Simulation summary

When Pd8CoFeMn (space group Cm) is calculated with PBEsol+DMFT, the highest long-lived on-site d-electron moment in the paramagnetic (PM) phase is 4.035 μB and the max. d-shell μ_inst is 4.121 μB.
When a neutral F interstitial in Sn6GeSi5 (space group P3m1) (36-atom cell, from the pure elements) is calculated with r2SCAN+rVV10, the formation energy is -2.74 eV.
We ran MS1 on IrTa (space group Pmma) and found that its electronic density of states near the Fermi level (within about 0.4 eV) is 0.750 states/eV per atom.
When the (1 0 0) surface of BiIn (space group I4/m) (12.0 Å film) is calculated with r2SCAN, the WF is 3.95 eV.
When the (11-20) surface of NiPdLa2Sb2 (space group P-6m2) (6.7 Å film) is calculated with HSE06, the VBM depth below vacuum is 4.00 eV.
When a Sc substitutional on Cu in InCuTe2 (space group I-42d) (1 in 8) is calculated with DD-RSH-CAM, the calculated widest gap in the density of states around E_F is 0.806 eV. As measured, undoped InCuTe2 (I-42d) has a band gap of 0.93 eV (polycrystal, 295 K, diffuse reflectance).
When a neutral Ti-site vacancy (next to 4 Sb and 8 Ti) in In2Ti5Sb (space group I4/mmm) (32-atom cell, from the pure elements) is calculated with r2SCAN, the formation energy is 1.71 eV.
We ran PBEsol on AuSn3Ta12 (space group Fm-3) and found that its electronic density of states near the Fermi level (within about 0.4 eV) is 1.056 states/eV per atom, its G_H is 49.78 GPa, its Young's modulus (Voigt–Reuss–Hill average) is 137.8 GPa, its maximum zone-centre vibrational frequency of the computational cell is 202.0 cm⁻¹, its energy of mixing ΔE_mix (reference states: Ta3Sn and Ta3Au, both in space group Pm-3n) is 19.92 meV/atom and its VRH Poisson's ratio is 0.384.
When Ir2Cr2TiHf3 (space group I4mm) is calculated with optPBE-vdW, the formation energy per atom is -0.49 eV/atom.
When Sn14SiC (space group I-42m) is calculated with BEEF-vdW (remark: doubtful: it includes the strain energy of another functional's geometry), the formation energy per atom is 0.25 eV/atom.
We ran optPBE-vdW on a neutral S-on-P antisite in Y6SnP2S3 (space group P-1) (36-atom cell) and found that its electronic density of states near the Fermi level (within about 0.4 eV) is 0.335 states/eV per atom.
We ran LDA on CrW (space group Pm-3m) and found that its calculated band gap is 0.00 eV.